Calculated properties

compound  space group  method  mean atomic volume [Å³/atom]  measured
KCa15Sb8  P4mm  r2SCAN+rVV10  32  -
VCo2  P42/mnm  r2SCAN  11  -
HfB2O5  Pbcn  r2SCAN  12  -
TiV2MoO10  P21  r2SCAN+U  15  -
Ni6Cd3Sn2  C2/m  r2SCAN  16  -
lanthanum ditelluride  C2/m  r2SCAN  36  LaTe2 (P4/nmm): volume 31.74 Å³/atom (diffraction)
Mo8Re4PdSb2  I4/mmm  r2SCAN  16  -
Lu2MoO6  C2/c  r2SCAN  12  -